First-principles data

At the GGA-PBEsol level, InGa2AlP4 in Pm shows an average volume per atom of 21.4 Å³ per atom.
According to PET-OMat-S (machine-learned potential), the titanium vanadium oxide TiVO4 in Pnc2 has an average volume per atom of 10.4 Å³ per atom.
According to GGA-PBE, intermetallic Ir2Cu3Ni3 in P2/m (3 + 3 superlattice) has a net magnetic moment μ of 0.24 Bohr magnetons per atom.
According to GGA-PBEsol, Co2Ni2SiGe3 in P1 (2 + 2 superlattice) has an average volume per atom of 12.6 Å³ per atom.
At the GGA-PBEsol level, Si2CGe in Pmn2_1 shows a density of states within about 0.4 eV of the Fermi energy of 0.052 states/eV per atom.
At the GGA-PBE level, In2Al2SbAs2P in Pmm2 (3 + 3 superlattice) shows an E_f of -0.28 eV per atom.
According to r2SCAN meta-GGA, WFe2Al in Fm-3m has a density of states within about 0.4 eV of the Fermi energy of 0.606 states/eV per atom, a spin polarization near the Fermi level of 81.49 % and a maximum local spin moment of 0.654 μ_B.
At the rev-vdW-DF2 level, a sheet of CoCl2 (two layers, parallel, Cl over Co) shows a CBM depth below vacuum of 6.27 eV.
According to Stillinger-Weber (force field), Zn2SeTe in Pmn21 has an average volume per atom of 25.6 Å³ per atom.
At the rSCAN level, LiCuClBr in Pm (1 + 1 superlattice) (remark: doubtful: it includes the strain energy of another functional's geometry) shows an E_f of -1.22 eV per atom.
According to PBE+rVV10L+U, a sheet of MnBi2Te4 (two layers, parallel, Te over Te) has a net magnetic moment μ of 0.71 Bohr magnetons per atom.
At the GGA-PBE level, NbW2CrAsP in P4mm (1 + 1 superlattice) shows a mass density of 11.24 g/cm3, a mean NN distance of 2.569 Å, a length of lattice vector a of 3.213 Å, a c of 8.845 Å, a mean bond length at the P site for 14-fold coordination of 2.892 Å and a mean bond length at the As site for 14-fold coordination of 2.909 Å.
According to r2SCAN meta-GGA, the lithium silver bismuth antimonide Li4Ag2BiSb in P-4m2 (2 + 2 superlattice) has a mass density of 6.363 g/cm3, a mean NN distance of 2.879 Å, a length of lattice vector a of 4.726 Å, a c of 13.42 Å, a mean bond length at the Bi site for 8-fold coordination of 2.931 Å and a mean bond length at the Sb site for 8-fold coordination of 2.865 Å.
According to SCAN, molybdenum in Im-3m has a density of states within about 0.4 eV of the Fermi energy of 0.580 states/eV per atom, an orientationally averaged unscreened plasma frequency of 8.777 eV and an orientation-averaged ρλ product of 6.202 10⁻¹⁶ Ω m². When Mo (Im-3m) is measured, the plasma energy is 7.2 eV (295 K, Drude fit). When Mo (Im-3m) is measured, the product of resistivity and mean free path is 7.7 10⁻¹⁶ Ω m² (film, 295 K, by Fuchs' model, Fuchs-Sondheimer fit of resistivity against thickness).
At the GGA-PBEsol level, the lanthanum manganese cobalt germanide La2MnCoGe2 in P-4m2 (remark: doubtful) shows an average volume per atom of 20.1 Å³ per atom.
According to revTPSS, CdHgZn2S4 in P3m1 (2 + 2 superlattice) has a calculated band gap of 0.85 eV.